Calculations on MnCoPdNi (space group Pmmm) with PET-OMat-S (machine-learned potential) (remark: without LO-TO splitting) yield a highest phonon wavenumber at q = 0 (without LO–TO splitting) of 254 1/cm.

With GGA-PBE, we obtain for GaIn3P4 (space group P-4m2) (+1.6% isotropic strain within the (001) plane) (remark: without LO-TO splitting) a highest phonon wavenumber at q = 0 (without LO–TO splitting) of 323 1/cm.

Calculations on ScInN2 (space group C2/m) with PET-MAD-S 1.6+D3(BJ) (machine-learned potential) (remark: without LO-TO splitting) yield a highest phonon wavenumber at q = 0 (without LO–TO splitting) of 621 1/cm.

With GGA-PBE, we obtain for CaF2 (space group P4_2/mnm) (+2.4% isotropic strain within the (001) plane) (remark: without LO-TO splitting) a highest phonon wavenumber at q = 0 (without LO–TO splitting) of 391 1/cm. Measurements on unstrained CaF2 (fluorite, Fm-3m) find a highest zone-centre phonon of 320 cm⁻¹ (Raman spectroscopy).

With GGA-PBE, we obtain for alpha-Al2O3 (space group R-3c) (at 15 GPa) (remark: without LO-TO splitting) a highest phonon wavenumber at q = 0 (without LO–TO splitting) of 782 1/cm. When Al2O3 (corundum, R-3c) at ambient pressure is measured, the highest zone-centre phonon is 751 cm⁻¹ (ceramic, Raman backscattering).

With MACE-MPA-0 (machine-learned potential), we obtain for Na3Cl2Br (space group P-6m2) (remark: without LO-TO splitting) a highest phonon wavenumber at q = 0 (without LO–TO splitting) of 252 1/cm.

With CHGNet 0.3.0 (machine-learned potential), we obtain for ZnHgSSe (space group R3m) (+3% biaxial strain parallel to (0001), zero out-of-plane strain) (remark: without LO-TO splitting) a highest phonon wavenumber at q = 0 (without LO–TO splitting) of 174 1/cm.

With GGA-PBEsol, we obtain for LaMg7 (space group P4/mmm) (remark: without LO-TO splitting) a highest phonon wavenumber at q = 0 (without LO–TO splitting) of 239 1/cm.

With PET-OMat-S (machine-learned potential), we obtain for CoNiLaGe2 (space group I-4m2) (remark: without LO-TO splitting) a highest phonon wavenumber at q = 0 (without LO–TO splitting) of 246 1/cm.

With GGA-PBE, we obtain for BaCd2P2 (space group P-3m1) (+1% biaxial strain in the (11-20) plane, other dimensions held) (remark: without LO-TO splitting) a highest phonon wavenumber at q = 0 (without LO–TO splitting) of 238 1/cm. As measured, unstrained BaCd2P2 (P-3m1) has a highest zone-centre phonon of 262 cm⁻¹ (powder, Raman).

Calculations on NaRbH2O2 (space group Pm) (under uniaxial strain of -1% in the [001] direction) with GGA-PBEsol (remark: without LO-TO splitting) yield a highest phonon wavenumber at q = 0 (without LO–TO splitting) of 3716 1/cm.

With PET-OMat-S (machine-learned potential), we obtain for Pt2Pd2SeSTe2 (space group P3m1) (remark: without LO-TO splitting) a highest phonon wavenumber at q = 0 (without LO–TO splitting) of 171 1/cm.